We ran PBE0 on Ba2ScTaO6 [P4/mmm] (-1.5% uniaxial strain along [001], other dimensions held) and found that its calculated electronic band gap is 3.09 eV. Measurements on unstrained Ba2ScTaO6 (Fm-3m) find a band gap of 4.66 eV (powder, diffuse reflectance).